compound & symmetry & system & observed & method & remark & result \\
\hline
orthorhombic Cu1 Ga1 Se1 Te1 & I2$_1$2$_1$2$_1$ & - & Cu1 Ga1 Se1 Te1 (I-42d): band gap = 1.4 eV (film, optical transmittance and reflectance) & GW (G0W0 from HSE06) & - & computed band gap 1.30 eV \\
monoclinic Cu1 Mo1 Nb1 Ru1 & P2/m & - & - & r2SCAN+rVV10 & - & density of states within about 0.2 eV of the Fermi level 0.663 states/eV per atom; mean Fermi velocity 4.778 10⁵ m/s \\
rhombohedral Cd5 Se1 Te4 & R3m & -3% (0001) biaxial strain, out-of-plane dimension fixed & - & Stillinger-Weber (force field) & without LO-TO splitting & top optical phonon 248 cm-1 \\
orthorhombic calcium selenogallate (CaGa$_2$Se$_4$) & Cccm & - & - & r²SCAN & - & static permittivity 12.2 \\